Computed values

- tetragonal TiNbN2 in P4/mmm, +1.6% biaxial strain in the (110) plane: LDA cell volume per atom 10.0 Å^3/atom
- cassiterite (stannic oxide): GGA-PBE cell volume per atom 12.5 Å^3/atom [measured: volume = 11.97 Å³/atom (diffraction)]
- tetragonal ScCu2 in I4/mmm, at 10 GPa: RPBE cell volume per atom 14.4 Å^3/atom
- trigonal MgZn7S6Se2 in P3m1, -1.5% biaxial strain in the (0001) plane: PET-OMat-S (machine-learned potential) cell volume per atom 20.9 Å^3/atom